Experimentally, unstrained ZnIn2Se4 (defect chalcopyrite, I-4) has a band gap of 1.82 eV (photoelectric). According to PBE+D4, defect chalcopyrite ZnIn2Se4 (+2% (001) biaxial strain) has a theoretical Eg of 0.98 eV. According to PBE, intermetallic W2IrPt [Pmm2, No. 25] has a theoretical Eg of 0.00 eV. In experiments on Mg0.5Zn0.5O (alloy), the band gap is 4.5 eV (film, metastable solid solution). According to PBEsol, magnesium zinc oxide (MgZnO2) [Cm, No. 8] (+2% (010) biaxial strain) has a theoretical Eg of 1.58 eV. According to r²SCAN+D3(BJ), 1T-TiSSe [P3m1, No. 156] has a theoretical Eg of 0.00 eV. According to PBEsol, tantalum vanadium oxide (TaVO5) [Pm, No. 6] has a theoretical Eg of 0.79 eV. In experiments on GaTaO4 (P2/c), the band gap is 4.61 eV (powder, diffuse reflectance). According to LDA, GaTaO4 [P3121] has a theoretical Eg of 4.52 eV. At the PBEsol level, scandium indium gallium oxide (ScInGa2O6) [R3, No. 146] shows a theoretical Eg of 2.77 eV. At the r2SCAN level, CuAlAs2P2 [C2, No. 5] shows a theoretical Eg of 1.21 eV. Experimentally, HfO2 (phase not stated) has a band gap of 5.6 eV (approximate, gate dielectric). At the PBE level, rutile HfO2 [P42/mnm] shows a theoretical Eg of 3.93 eV. Experimentally, Sr3Ti2O7 (I4/mmm) has a band gap of 3.2 eV (layered perovskite). At the SCAN level, Ruddlesden–Popper Sr3Ti2O7 [I4/mmm] shows a theoretical Eg of 2.34 eV. According to r²SCANh, tantalum vanadium oxide (Ta3VO10) [Pm, No. 6] has a theoretical Eg of 2.63 eV. According to PBE, indium scandium aluminum nitride (InSc2AlN4) [P2/m, No. 10] has a theoretical Eg of 1.43 eV. At the PBEsol level, CuBiPCl [Pmn21, No. 31] shows a theoretical Eg of 0.46 eV. According to SCAN, tantalum vanadium selenide (Ta3VSe10) [Amm2, No. 38] (at 0.5 GPa) has a theoretical Eg of 0.38 eV. At the r2SCAN level, Ga2PSb [R3m, No. 160] (at 8 GPa) (remark: doubtful: the gap is so narrow that the bands may be crossed or inverted) shows a theoretical Eg of 0.07 eV. According to PBEsol, KO3Br [R3m, No. 160] (ε_[1-100] = +2.4%, uniaxial) has a theoretical Eg of 3.85 eV. According to PBEsol+U, Mg2VO4 [Fd-3m] (spins alternating (001) planes) has a theoretical Eg of 0.00 eV. When unstrained CuI (F-43m) is measured, the band gap is 2.95 eV (298 K). At the RPBE+U level, gamma-CuI (-1% (111) biaxial strain) shows a theoretical Eg of 1.77 eV. According to PBE, lead titanium oxide (PbTiO3) [I4/mcm, No. 140] (at 16 GPa) has a theoretical Eg of 1.43 eV. At the PBE0@PBE level, Sn3ZnO4 [Pmm2] (+3% biaxial strain in the (001) plane, other dimensions held) shows a theoretical Eg of 2.16 eV. According to LDA, tin zinc sulfide (SnZnS2) [R3m, No. 160] (-1.2% (0001) biaxial strain) has a theoretical Eg of 0.69 eV. According to WC, intermetallic EuBi3 [P4/mmm, No. 123] (-1.5% (001) biaxial strain) has a theoretical Eg of 0.00 eV. At the HSE06@PBE level, GaAlAsSb [P3m1, No. 156] (+0.8% (0001) biaxial strain) shows a theoretical Eg of 0.67 eV. At the HSE06 level, In2Ga2Se3Te [P3m1, No. 156] (-4.5% (0001) biaxial strain) (remark: doubtful: the step to a band edge, which was taken from another method's bands, may not hold here) shows a theoretical Eg of 0.45 eV.